First-principles data

Formula  Symmetry  System  Theory  Remark  Result  lab value
ZrSi2  Cmcm  +3% uniaxial strain along [100], other dimensions held  DFT-PBEsol  -  softest optical mode frequency at q = 0 (negative if unstable) 143.8 1/cm  -
MgZn4S5  R3m  -  DFT-r2SCAN  without LO-TO splitting  highest Γ-point phonon frequency 402 1/cm  -
Mg2AuZn3  R-3m  -  MACE-MPA-0 (machine-learned potential)  -  bulk modulus B_0 73 GPa  -
ZnMoO4  P2/c  -  DFT-HSE06  -  calculated minimum direct band gap 3.545 eV  optical gap = 3.17 eV (at an unstated temperature, by optical absorption, on a powder of microcrystals)
GaAl4Sb5  Imm2  -  PET-MAD-S 1.6 (machine-learned potential)  -  mean phonon thermal conductivity κ_ph at a temperature of 300 K 31.22 W/m·K; average lattice thermal conductivity of the isotopically pure crystal at 300 K 31.74 W/m·K  -
In2Ga2AlAs5  I-4m2  -  DFT-r2SCAN  without LO-TO splitting  highest Γ-point phonon frequency 366 1/cm  -
Ge3Si7  Imm2  +0.5% uniaxial strain along [010]  DFT-r2SCAN  -  V/N 20.9 Å³ per atom  -
BeZnCdTe3  Cc  -  DFT-HSE06  -  E_form -0.55 eV/atom  -
MgZrRhAl  F-43m  -  DFT-PBEsol  -  bulk modulus B_0 133 GPa  -
PuCl3  P63/m  +3% biaxial strain in the (0001) plane  SOGGA  doubtful  calculated band gap 0.00 eV  -
In7PAs6  R3m  at 8 GPa  HISS+SOC  -  V/N 24.9 Å³ per atom  -
Cu2VS4  P-42m  -  r2SCAN+D3(BJ)  -  E_form -0.64 eV/atom  -